Computed values

Calculations on tetragonal perovskite SrSnO3 (-2.4% uniaxial strain along [110]) with r2SCAN yield a lowest photon energy hν with α ≥ 10 μm⁻¹ of 4.223 eV, a spectral reflectance at 589 nm of 11.28 %, a refractive index n (λ = 589 nm) of 2.011, a k (589 nm) of 0.000, a refractive index n (λ = 193 nm) of 2.302 and a k (193 nm) of 0.326. Calculations on CdPb4S3Se2 (I4/mmm, tetragonal) with LDA yield a heat of formation of -0.61 eV atom⁻¹. Calculations on Nb4WCr3N4 (Amm2, orthorhombic) (+1% uniaxial strain along [100]) with HSE12 yield a theoretical band gap of 0.00 eV. Calculations on CsCdN3O6 (R3, rhombohedral) with r2SCAN (remark: doubtful) yield an average electron effective mass of 7.80 m_0. With MACE-MPA-0 (machine-learned potential), we obtain for Au4Cu (I4/mmm, tetragonal) (remark: without LO-TO splitting) a top zone-centre optical mode of 179 cm⁻¹. With r2SCAN, we obtain for Hf2FeIr2NiAl2 (P-4m2) an a of 4.336 Å, a lattice constant c of 6.261 Å, a D_calc of 12.84 g/cm^3 and a mean NN distance of 2.669 Å. Experimentally, MgAg2Cd (Fm-3m) has a volume of 18.29 Å³/atom (diffraction). Calculations on MgAg2Cd (P4/mmm, tetragonal) with r2SCAN yield an atomic volume of 18.4 A^3/atom. Calculations on YSeO3F (P-1, triclinic) with SevenNet-l3i5+D3(BJ) (machine-learned potential) yield a G_VRH of 18.44 GPa, a Hill-averaged Young's modulus of 48.47 GPa, a polycrystalline Poisson's ratio ν (Hill average) of 0.314, a longitudinal wave velocity of the polycrystalline aggregate of 4.190 km/s, a v_t (polycrystal) of 2.180 km/s and a Debye temperature from elastic constants of 283.8 K. Experiment gives unstrained Hf3N4 (I-43d) a volume of 10.75 Å³/atom (diffraction). With HISS, we obtain for cubic Hf3N4 (I-43d) (-2.4% uniaxial strain along [111]) an atomic volume of 10.6 A^3/atom. With r2SCAN+D4, we obtain for C3H12GaN (R3m) (at 2 GPa) (remark: doubtful) an average electron effective mass of 1.79 m_0. Calculations on Ba3ScCa2O9 (P-3m1, trigonal) with PBEsol yield a heat of formation of -2.21 eV atom⁻¹. With HSE06, we obtain for Be2C3 (Pnnm, orthorhombic) an average electron effective mass of 0.33 m_0. Calculations on BaNiCl6 (R-3m, rhombohedral) with PBEsol+DMFT yield a theoretical band gap of 0.64 eV. With LMBJ, we obtain for MgGeO3 (P21/m, monoclinic) (+1.5% uniaxial strain along [010]) an average electron effective mass of 0.52 m_0. Calculations on ZrV2N (Cmmm) with r2SCAN yield a DOS within ~0.2 eV of E_F of 0.962 states/eV per atom and an average band velocity magnitude at E_F of 2.111 10⁵ m/s. With SCAN, we obtain for Mo2N (I41/amd) a DOS within ~0.2 eV of E_F of 0.658 states/eV per atom. With SCAN, we obtain for NaClF (I4/mmm) a directional harmonic mean hole mass ⟨1/m_h*⟩⁻¹ of 1.779 m_0. With r2SCAN-L, we obtain for In2AlPAs2 (Pm, monoclinic) (+2% uniaxial strain along [001], other dimensions held) a theoretical E_g^dir of 0.557 eV. With RPA@PBEsol, we obtain for Fe2NiSi (P4/mmm) (remark: doubtful: it includes the strain energy of another functional's geometry) a heat of formation of -0.26 eV atom⁻¹. Calculations on Fe2Pt3Ni7 (C2/m) with PBEsol yield a DOS within ~0.4 eV of E_F of 1.100 states/eV per atom, a DOS spin polarization near E_F of -44.10 %, a G_VRH of 109.5 GPa, a Hill-averaged Young's modulus of 284.2 GPa, a maximum local spin moment of 2.967 Bohr magnetons and a polycrystalline Poisson's ratio ν (Hill average) of 0.298. With PBEsol, we obtain for PrAg7O12 (Im-3, cubic) (+1.5% uniaxial strain along [110]) a DOS within ~0.4 eV of E_F of 0.347 states/eV per atom, a strain energy E_s of 0.996 meV atom⁻¹ and a uniaxial stress (tension positive) of 1.888 GPa. Calculations on Mn4HgGaC2 (P-6m2, hexagonal) with LDA yield a theoretical band gap of 0.00 eV. Calculations on Zr8Co2N (C2/m) (+2.4% uniaxial strain along [010]) with PBEsol (remark: doubtful: the average over energy may be far from the value at the Fermi level itself, and can even change the other way) yield a DOS within ~0.4 eV of E_F of 0.945 states/eV per atom. With rev-vdW-DF2, we obtain for GeTiSe3 (R-3, rhombohedral) (at 4.5 GPa) a DOS within ~0.2 eV of E_F of 0.509 states/eV per atom and a maximum local spin moment of 0.000 Bohr magnetons.